Computed values

Q: What does r²SCAN give for CsMnF4 (P4/n)?
A: The lattice parameter a is 7.957 Å and the lattice constant c is 6.332 Å.
In the lab, it shows a = 7.915 Å (24.3 K).